Computed values

Crystal  Space group  Case  experiment  Theory  Remark  Result
VWRhPt  Pmmm  -  -  LDA  -  volume 13.9 Å3/atom
NbWSiP  Imm2  -  -  HSE06  -  DOS within ~0.2 eV of E_F 0.136 states/eV per atom
W5Mo  P-3m1  -  -  HSEsol+SOC  -  volume 15.5 Å3/atom
V3WSi2C2  P3m1  on the lattice of V3WAl2C2  -  MS-PBEl  -  DOS within ~0.2 eV of E_F 0.818 states/eV per atom
NiPtAl4  P4/mmm  -  -  HSE06  doubtful  highest phonon frequency at q = 0 for the cell used in the calculation 358.8 cm⁻¹
Sc5Ga3N8  Immm  constrained to the Sc5Al3N8 lattice  -  HSE06  -  calculated band gap E_g 1.73 eV
Cs2PbSe2O8  R-3m  -  -  WC  -  calculated band gap E_g 3.54 eV
CsKCd2P2  P-3m1  -  -  PBEsol  -  C13 10.57 GPa; C33 37.04 GPa; C44 14.26 GPa; Poisson's ratio (Voigt–Reuss–Hill average) 0.237; v_L (polycrystal) 3.734 km/s; polycrystalline shear wave velocity 2.193 km/s
NaLa2TaO6  P21/c  (010) in-plane biaxial strain of -1.6%  -  r²SCAN  -  unit-cell parameter a 5.601 Å; lattice parameter b 6.064 Å; c 9.725 Å; crystal density 7.033 g/cm³; avg. NN distance r_NN 2.091 Å; minimum first-shell distance around Na 2.277 Å
PtTe2  Fd-3m  -  -  PBEsol  -  lowest ω_opt(Γ) (< 0 if imaginary) 49.14 cm⁻¹
Ag4Ti2SeSTe4  Cm  -  -  HISS+SOC  -  conduction-band effective mass 0.85 m₀
full-Heusler MnRh2Sb  Fm-3m  -  -  PBEsol+SOC  -  net magnetic moment μ 1.19 μB/atom
MgCuAl  Imma  at 20 GPa  -  EAM (force field)  without LO-TO splitting  highest-frequency Γ mode without LO–TO splitting 459 cm⁻¹
NaLa2TaS6  R3  -  -  r²SCAN+D3(BJ)-ATM  doubtful  conduction-band effective mass 1.82 m₀
Al2O3 (aluminium oxide)  R3m  -  Al2O3 (R-3c): volume 8.47 Å³/atom (diffraction)  MACE-MPA-0 (machine-learned potential)  -  volume 9.3 Å3/atom
Na4Be4AsP3  I4mm  -  -  GW (G0W0 from r²SCAN)  -  calculated band gap E_g 2.52 eV
BeCu2Cl4  I-42m  at 16 GPa  -  HSE03  -  lowest ω_opt(Γ) (< 0 if imaginary) 53.88 cm⁻¹
InAl5Sb6  P3m1  constrained to the InGa5Sb6 lattice  -  r²SCAN  without LO-TO splitting  highest-frequency Γ mode without LO–TO splitting 334 cm⁻¹
CaMg2Ag2  I4/mmm  -  -  PBEsol  -  DOS within ~0.2 eV of E_F 0.494 states/eV per atom; modulus of rigidity (Hill average) 13.14 GPa; aggregate Young's modulus Y (VRH) 36.16 GPa; C11 51.48 GPa; C12 46.04 GPa; C13 41.06 GPa
In3Ga5P2As6  R3m  -  -  PBEsol  without LO-TO splitting  highest-frequency Γ mode without LO–TO splitting 349 cm⁻¹
rhombohedral molybdenum(IV) sulfide  -  at 4 GPa  MoS2 (P63/mmc) at ambient pressure: highest zone-centre phonon 470 cm⁻¹ (300 K, infrared reflectivity)  r²SCAN+D3(BJ)  without LO-TO splitting  highest-frequency Γ mode without LO–TO splitting 479 cm⁻¹
CdSn2As2  R-3m  -  -  PBEsol  -  DOS within ~0.2 eV of E_F 0.283 states/eV per atom; modulus of rigidity (Hill average) 25.85 GPa; aggregate Young's modulus Y (VRH) 67.52 GPa; C11 102.2 GPa; C12 40.11 GPa; C13 39.72 GPa
CuNiO2  C2/m  (001) in-plane biaxial strain of -1%  -  PBEsol  -  lowest ω_opt(Γ) (< 0 if imaginary) 121.9 cm⁻¹
ZnSiN2 (zinc silicon nitride)  R3m  -  -  r²SCAN+D3(BJ)  -  unit-cell parameter a 3.044 Å; c 15.49 Å; crystal density 4.867 g/cm³; avg. NN distance r_NN 1.770 Å; minimum first-shell distance around N 1.640 Å; longest center-to-vertex distance in the N coordination polyhedron 2.092 Å
Zr2N2Se  P63/mmc  (0001) in-plane biaxial strain of -0.5%  -  HISS  -  calculated E_g^dir 3.006 eV; strain energy 0.859 meV per atom; direction-averaged in-plane stress σ_ip (positive for tension) -1.845 GPa
1T-TiS2  P-3m1  +2% uniaxial strain along [11-20], other dimensions held  unstrained TiS2 (CdI2 type, P-3m1): band gap 0.3 eV (single crystal)  HSE12s  -  calculated band gap E_g 0.75 eV
Ba2Ti3MnAs4O2  Fmmm  -  -  PBEsol  -  crystal density 5.893 g/cm³; avg. NN distance r_NN 2.432 Å; unit-cell parameter a 7.967 Å; lattice parameter b 7.985 Å; c 14.26 Å; average bond length from Ti to its 2 closest atoms 1.999 Å
Ga2NP  R3m  (0001) in-plane biaxial strain of +3%  -  HISS  -  calculated E_g^dir 0.246 eV; strain energy 23.47 meV per atom; direction-averaged in-plane stress σ_ip (positive for tension) 7.536 GPa
CsLaTe2  R3m  -  -  HSE06  -  unit-cell parameter a 4.736 Å; c 27.05 Å; crystal density 4.997 g/cm³; avg. NN distance r_NN 3.400 Å; minimum first-shell distance around Cs 3.831 Å; longest center-to-vertex distance in the Cs coordination polyhedron 3.912 Å
MgZrTeO6  P312  +3% biaxial strain in the (11-20) plane  -  HSE06  without LO-TO splitting  highest-frequency Γ mode without LO–TO splitting 700 cm⁻¹
MgLaZn2Cd  I-4m2  -  -  PET-OMat-S (machine-learned potential)  without LO-TO splitting  highest-frequency Γ mode without LO–TO splitting 220 cm⁻¹
ScAuAg  I4mm  -  -  LAK  -  DOS within ~0.4 eV of E_F 0.343 states/eV per atom